DFT results

* CdSiSeTe2 (R3m), -3.6% biaxial strain in the (0001) plane: rVV10 cell volume per atom 26.0 Å³ per atom
* ordered In₀.₇₅Ga₀.₂₅P (P4̄3m, No. 215): PET-OMAD-S (machine-learned potential) cell volume per atom 24.0 Å³ per atom
* TmHg (Pm-3m): PET-OMat-S (machine-learned potential) cell volume per atom 24.8 Å³ per atom [experiment: volume 23.96 Å³/atom (diffraction)]
* MgCaPCl (R3m, No. 160): MACE-MPA-0+D3(BJ) (machine-learned potential) cell volume per atom 22.5 Å³ per atom